With PET-OMat-S (machine-learned potential), we obtain for rutile SnO2 [P42/mnm] (+3% biaxial strain in the (001) plane, other dimensions held) a total energy per atom referenced to zero strain of 21.77 meV atom⁻¹ and an average of the two in-plane principal stresses (tension taken as positive) of 8.404 GPa.
With DFT (PBEsol), we obtain for TiVO4 [I-4m2] (initial space group Imm2) a DOS within ~0.4 eV of EF of 0.446 states/eV per atom, a spin polarisation in the vicinity of the Fermi level of 83.60 %, a highest spin magnetic moment among all atomic sites of 0.711 μ_B and a relative energy vs. the Pmc21 polymorph of -11.99 meV atom⁻¹.
Calculations on YIn2GaN4 [I4/mmm] with MACE-MPA-0 (machine-learned potential) yield a lowest Γ-point phonon frequency excluding acoustic modes (imaginary reported as negative) of -220.8 cm⁻¹.
With DFT (PBE), we obtain for HfN (hafnium(III) nitride) [P63/mmc] (+2.4% axial strain in the [0001] direction) an average volume per atom of 12 A^3/atom. Experimentally, unstrained HfN (Fm-3m) has a volume of 11.53 Å³/atom (diffraction).
Calculations on Pb6SSe2Te3 [C2/m] (+3.6% (001) biaxial strain) with PBE0@PBE yield a calculated band gap Eg of 1.2 eV.
With DFT (PBEsol), we obtain for 2H-GaCuO2 [P63/mmc] (remark: without LO-TO splitting) a highest Γ-point phonon frequency of 749 cm⁻¹. Measurements on GaCuO2 (rhombohedral delafossite, R-3m) find a highest zone-centre phonon of 729 cm⁻¹ (Raman spectroscopy).
Calculations on a nanosheet of TaSnS3Se (+4% equibiaxial in-plane strain) with rSCAN (remark: doubtful) yield a WF of 5.7 eV.
Calculations on α-bismuth sesquioxide with r2SCAN meta-GGA yield a formation enthalpy of -1.3 eV atom⁻¹. Experimentally, it has a formation enthalpy of -138 kcal/mol (298 K).
With DFT (PBEsol), we obtain for Al6WO12 [R-3] (remark: without LO-TO splitting) a highest Γ-point phonon frequency of 880 cm⁻¹.
Calculations on a nanosheet of SnSe (stannous selenide) with PET-MAD-S 1.6 (machine-learned potential) (remark: without LO-TO splitting) yield a highest Γ-point phonon frequency of 231 cm⁻¹.
Calculations on Cd5Hg2SeTe6 [Imm2] (+3% biaxial strain in the (001) plane) with PBE+D3(BJ) (remark: doubtful: the gap is so narrow that the bands may be crossed or inverted) yield a calculated band gap Eg of 0.0 eV.
Calculations on HfGeSi2O8 [C2/m] with DFT (PBEsol) yield a density of 6.449 g/cm^3, an avg. NN distance rNN of 1.827 Å, a unit-cell parameter a of 8.781 Å, a b-axis lattice constant of 5.781 Å, a c-axis length of 4.417 Å and a β (conventional cell) of 91.43 deg.
Calculations on Pb3ZrTi2O9 [Pm] with HSE06 hybrid DFT yield a calculated lowest direct bandgap of 3.664 eV.
With r2SCAN meta-GGA, we obtain for GeSn2N4 [P21/m] (-1.5% axial strain in the [001] direction) a unit-cell parameter a of 8.568 Å, a b-axis lattice constant of 3.319 Å, a c-axis length of 8.486 Å, a density of 5.737 g/cm^3, an avg. NN distance rNN of 1.921 Å and a smallest first-neighbour distance of nitrogen of 1.828 Å.
Calculations on Sn4SiC3 [Pmm2] with r2SCAN meta-GGA (remark: doubtful) yield a DOS within ~0.2 eV of EF of 0.321 states/eV per atom.
Calculations on SrZrO2Br2 [P4mm] with PBE0@PBE yield a calculated band gap Eg of 4.7 eV.
Calculations on LiAgAu2Cl8 [P-1] with HSE06@PBE yield a calculated band gap Eg of 2.1 eV.
With r2SCAN meta-GGA, we obtain for Sc3AlGaN5 [Imm2] a calculated band gap Eg of 1.2 eV.
With PBE+D3(BJ), we obtain for WPBr [P-6m2] (at 1 GPa) an average volume per atom of 18 A^3/atom.
With DFT (PBE), we obtain for La2BiAl3O9 [P-3m1] a formation enthalpy of -2.8 eV atom⁻¹.
Calculations on VTaSe4 [P-6m2] (AFM, alternating (10-10) planes) with vdW-DF-cx (remark: doubtful: it includes the strain energy of another functional's geometry) yield a relative energy vs. FM start of 71.52 meV per V atom.
Calculations on BaCaTi2O6 [P4/mmm] (-1.5% (001) biaxial strain) with DFT (PBEsol) yield a relative change in the (001) interplanar spacing of 0.980 %.
Calculations on HfSnS4 [Cmmm] (-0.8% (001) biaxial strain) with MACE-MPA-0 (machine-learned potential) yield a total energy per atom referenced to zero strain of 0.904 meV atom⁻¹ and an average of the two in-plane principal stresses (tension taken as positive) of -0.791 GPa.
With MACE-MPA-0 (machine-learned potential), we obtain for TiNiGeSi [Pm] (-0.8% (001) biaxial strain) a total energy per atom referenced to zero strain of 0.877 meV atom⁻¹ and an average of the two in-plane principal stresses (tension taken as positive) of -1.231 GPa.